Compound, Symmetry, Case, Functional, V/N [Å³/atom], experiment
Ta2NbWRu2, Cmmm, -, optB86b-vdW, 16.1, -
PS, C2/c, 4 GPa, rVV10, 20.0, PS (C2/c) at ambient pressure: volume 23.57 Å³/atom (diffraction)